Measurements on Ti (P63/mmc) find a volume of 17.64 Å³/atom (diffraction). optB86b-vdW predicts that hexagonal close-packed Ti has a mean atomic volume of 16.9 A^3/atom. HSE06+BSE gives PNO2F6 in Cmmm (at 1 GPa) a lowest direct exciton binding energy of 2.924 eV and an optical gap (lowest bright exciton) of 3.921 eV. r2SCAN meta-GGA gives La2PdCuGe2 in P-6m2 a mean atomic volume of 22.7 A^3/atom. SevenNet-l3i5 (machine-learned potential) gives SrTiIrGa in No. 216 a formation energy per atom of -0.09 eV atom⁻¹. GGA-PBEsol predicts that CaSiP2O8 in No. 12 has a formation energy per atom of -2.66 eV atom⁻¹. HSE06 hybrid DFT predicts that ScCuS2 in No. 113 has a lowest zone-centre optic mode frequency (negative when imaginary) of 78.70 cm^-1. DFT-LDA predicts that Ca2AlGaSb2O10 in C2 (remark: doubtful: it includes the strain energy of another functional's geometry) has a formation energy per atom of -2.56 eV atom⁻¹. HSE03 predicts that Sr4SSe3 in No. 123 has a lowest zone-centre optic mode frequency (negative when imaginary) of 51.74 cm^-1. rev-vdW-DF2 predicts that Hf2SnS4TeSe in No. 8 (+1.12% shear strain between [100] and [010]) has a near-Fermi-level density of states (DOS, window half-width ≈ 0.2 eV) of 0.237 states/eV per atom, a strain energy E_s of 0.101 meV atom⁻¹ and a shear stress component of 0.120 GPa. MGGAC gives Pb5SSe2Te2 in No. 160 a m_h* (harmonic average over directions) of 0.171 mₑ. GGA-PBEsol predicts that CaSe2 in No. 15 has a mean atomic volume of 24.8 A^3/atom. PBEsol+D3(BJ) predicts that In2Al5As4Sb3 in No. 160 (remark: doubtful: it includes the strain energy of another functional's geometry) has a formation energy per atom of -0.13 eV atom⁻¹.